Calculated properties

Calculations on the (100) surface of GaAlO3 (Pmn21) (10.7 Å film) with PBE (remark: doubtful: the cells may differ in a second way, such as a distortion that only some of them made, so their differences needn't come from the stated change) yield a valence band maximum below the vacuum level of 6.82 eV.
Calculations on monoclinic YScTa2O8 (P2, No. 3) with MACE-MPA-0 (machine-learned potential) yield a volume per atom of 12.6 A^3/atom.
Calculations on clinopyroxene magnesium metagermanate (C2/c, No. 15) with PBE yield a cell parameter a of 9.736 Å, a unit-cell edge length b of 9.071 Å, a cell length c of 5.234 Å, a mass per unit volume of 4.245 g/cc, an avg. NN distance rNN of 1.821 Å and a cell angle beta (conventional cell) of 101.2 degrees. Measurements on it find a = 9.604, b = 8.937, c = 5.16 Å (298 K, X-ray powder diffraction, on the paper's own axes). Measurements on MgGeO3 (ilmenite, R-3) find a density of 4.97 g/cm³.
With PBEsol, we obtain for a (110) surface slab of ScAg (approx. thickness 10 Å, Li instead of the outermost Sc) an E_vac − EF of 3.43 eV.
Calculations on a substitutional cadmium impurity at the indium site in trigonal InGa3TeSe3 (P3m1, No. 156) (sublattice concentration 1/4) with LDA (remark: doubtful: the moment doesn't fit the electron count, so bands are partly filled on this k-mesh) yield a M_tot per cell of 0.555 μB and a highest spin magnetic moment among all atomic sites of 0.163 μB.
With MACE-MPA-0 (machine-learned potential), we obtain for cubic Li8SeS3 (Pm-3m, No. 221) a compression modulus of 36 GPa.
With PET-MAD-S 1.6 (machine-learned potential), we obtain for the tetragonal RbNaF2 (110) surface (P4/mmm, No. 123) (10.6 Å slab) a surface formation energy of 0.01 J m⁻².
With r²SCAN+D3(BJ), we obtain for monoclinic MoReS3Se (Pm, No. 6) a cell parameter a of 5.530 Å, a unit-cell edge length b of 3.183 Å, a cell length c of 6.519 Å, a mass per unit volume of 6.912 g/cc, an avg. NN distance rNN of 2.399 Å and a cell angle beta (conventional cell) of 106.8 degrees.
With SevenNet-l3i5 (machine-learned potential), we obtain for B substituting for C in Zr2AlC MAX phase (P63/mmc) (1 in 8) a substitutional energy of 1.07 eV.
With RPBE, we obtain for a neutral O vacancy (next to 3 Hf and 1 Zr) in Hf2ZrTiO8 (Pm) (24-atom cell, from the pure elements) (remark: doubtful: it includes the strain energy of another functional's geometry) a formation enthalpy of 5.60 eV.
Calculations on a two-dimensional crystal of alpha-titanium trichloride (2-layer stack) with PBE+D3(BJ) yield an E_vac − EF of 5.22 eV.
With revPBE, we obtain for the (10-10) surface of MoGe (P6/mmm) (15.6 Å film) an E_vac − EF of 4.00 eV.